Calculated properties

When Cd2Hg4STe5 in P3m1 (+1.5% uniaxial strain along [1-100], other dimensions held) is calculated with r2SCAN+SOC, the strain energy per atom is 1.476 meV atom⁻¹ and the applied uniaxial stress (σ > 0 for tension) is 0.928 GPa.
When Ba₂CaO₃ in C2/c, #15 (strained +3.6% in shear between [001] and [010]) is calculated with r2SCAN+D4, the static dielectric constant is 22.9.
We ran SCAN+rVV10 on chalcopyrite CuInTe₂ (-3% uniaxial strain parallel to [100]) and found that its volume per atom is 29.3 A^3/atom. In the lab, unstrained CuInTe2 (I-42d) shows a volume of 29.33 Å³/atom (diffraction).
When BaMgBiF in P4/nmm, #129 (-2% (001) biaxial strain) is calculated with r²SCAN, the strain energy per atom is 4.858 meV atom⁻¹ and the average of the two in-plane principal stresses (tension taken as positive) is -1.480 GPa.
When In4AsSb3 in Pmm2 is calculated with r²SCAN, the volume per atom is 33.5 A^3/atom.
When KAgSiF6 in P312 is calculated with r²SCAN, the ρ is 3.365 g/cc, the mean distance to the closest neighbouring atom is 1.890 Å, the unit-cell parameter a is 5.735 Å, the lattice parameter c is 5.007 Å and the mean distance between the potassium site and the 6 closest atoms is 2.690 Å.
We ran GGA-PBEsol on Fe₂Mn₅CoAl₄ in I4mm, #107 (remark: doubtful) and found that its compression modulus is 160 GPa.
When Cd₄S₃Se in I4/mmm, #139 (+2% uniaxial strain parallel to [100]) is calculated with LDA, the electronic density of states near the Fermi level (within about 0.2 eV) is 0.225 states/eV per atom.
We ran r²SCAN on SrPbSn₂O₆ in R3, #146 (-0.8% uniaxial strain parallel to [0001]) and found that its average strain perpendicular to the loading direction is 0.178 %.
When TiW₂Al₂ in P4/mbm, #127 is calculated with r²SCAN, the electronic density of states near the Fermi level (within about 0.2 eV) is 0.318 states/eV per atom.
When In₅P₄Sb in I-4, #82 is calculated with r²SCAN, the m_e* is 0.06 m_0.
When TaWIr₁₀ in C2/m, #12 is calculated with r2SCAN-L, the heat of formation is -0.32 eV per atom.
When BaSn₂ in P-3m1, #164 is calculated with HSE, the lowest optical-branch frequency at the BZ center (negative for an imaginary mode) is 85.22 1/cm.
We ran PET-OMat-S (machine-learned potential) on ZnAl₂O₄ spinel in Fd-3m, #227 and found that its volume per atom is 9.8 A^3/atom. In experiments on it, the volume is 9.46 Å³/atom (diffraction).
We ran GGA-PBEsol on NbRu₂Ge in Fm-3m, #225 (in the HfRu₂Ge lattice) and found that its electronic density of states near the Fermi level (within about 0.2 eV) is 1.481 states/eV per atom, its average v_F is 1.858 10⁵ m/s, its Drude plasma energy ħω_p averaged over directions is 3.592 eV and its orientation-averaged ρλ product is 9.907 10⁻¹⁶ Ω m².
We ran GGA-PBEsol on La₂Zr₂O₅Te₂ in I4/mmm, #139 (remark: doubtful) and found that its static dielectric constant is 20.7.
We ran r²SCAN on LuCuGa in P6₃/mmc, #194 (remark: without LO-TO splitting) and found that its ω_max(Γ) is 227 1/cm.
When BaCdAl in I4/mmm, #139 is calculated with PET-OMAD-S (machine-learned potential), the G_Hill is 16.68 GPa, the isotropic Young's modulus in the Voigt–Reuss–Hill (VRH) scheme is 41.41 GPa, the c11 is 71.73 GPa, the c12 is -8.34 GPa, the c13 is 19.79 GPa and the c33 is 35.15 GPa.
We ran r²SCAN on BeCdZn₂Te₄ in P-4m2, #115 and found that its heat of formation is -0.51 eV per atom.
We ran rev-vdW-DF2 on CaHgI₂ in R-3m, #166 (+3% (11-20) biaxial strain) and found that its volume per atom is 44.4 A^3/atom.
When Sr₂PdCu in R3m, #160 is calculated with optB88-vdW, the volume per atom is 31.2 A^3/atom.
We ran r²SCAN on K2CdSiS4 in C2 and found that its lowest optical-branch frequency at the BZ center (negative for an imaginary mode) is 63.48 1/cm, its ε_∞ (isotropic average) is 4.002 and its long-wavelength index of refraction (isotropic average) is 2.000.
When Mg₃BN₃ in P4/mmm, #123 is calculated with HISS (remark: without LO-TO splitting), the ω_max(Γ) is 1842 1/cm.
When fluorite-type PtSn2 in Fm-3m is calculated with rMS-RPBEl, the volume per atom is 22.5 A^3/atom. Experiment gives it a volume of 22.19 Å³/atom (diffraction).